Simulation summary

When the (100) surface of perovskite InCrO₃ (8.0 Å thick film) is calculated with GGA-PBEsol (remark: not the ground state), the work function is 4.68 eV. We ran r²SCAN on a neutral missing Cu atom in YCu₄Ga₈ in C2/m, #12 (26-site supercell) and found that its mean outward shift of the defect site's first shell of neighbours is -0.060 Å and its largest shift of a host atom is 0.129 Å. We ran SCAN+rVV10 on neutral antisite Ti on the Sr sublattice in cubic perovskite SrTiO₃ (relative to the pure elements, supercell of 40 atoms) (remark: doubtful: it includes the strain energy of another functional's geometry) and found that its formation energy is 4.54 eV. When a neutral missing In atom (next to 4 As) in In₂Ga₅P₂As₅ in Imm2, #44 (relative to the pure elements, supercell of 28 atoms) is calculated with GAM (remark: doubtful: it includes the strain energy of another functional's geometry), the formation energy is 2.05 eV. We ran r2SCAN+D3(BJ) on Mo replacing Nb in NbPt₅Pd₂ in I4/mmm, #139 (1 of 5 replaced) and found that its substitution energy is 2.03 eV. We ran PET-OMAD-S+D3(BJ) (machine-learned potential) on In₂Al₃GaTe₅Se in Cm, #8 and found that its bulk modulus is 29 GPa. We ran GGA-PBEsol on Ni substituting for Fe in L12 FePd3 in Pm-3m (1 in 8) and found that its lattice constant a is 3.821 Å, its mean distance from the doped site to its 12 nearest neighbours is 2.704 Å and its change in volume per atom is -0.365 %. When Pb3SnSe2Te2 in Cm is calculated with GGA-PBEsol, the bulk modulus is 47 GPa. We ran HSE06 on the (110) surface of La₄PdAg₃ in P4/mmm, #123 (13.2 Å thick film) (remark: doubtful: it includes the strain energy of another functional's geometry) and found that its surface energy is 0.77 J/m2. Experiment gives bulk NbSn2 (Fddd) a band gap of 0 eV (a metal, no gap). We ran HSE06 on the (001) surface of NbSn₂ in I4/mmm, #139 (18.5 Å thick film) and found that its calculated band gap is 0.00 eV. We ran r²SCAN on the (001) surface of ZrPdIn2 in Cmcm (10.4 Å film) and found that its density of states within about 0.2 eV of the Fermi level is 0.590 states/eV per atom. We ran r2SCAN+D3(BJ) on Hf₅S₆Se₂Te₂ in Cm, #8 and found that its calculated widest gap near the Fermi level is 0.304 eV and its calculated gap between filled and empty levels is 0.304 eV.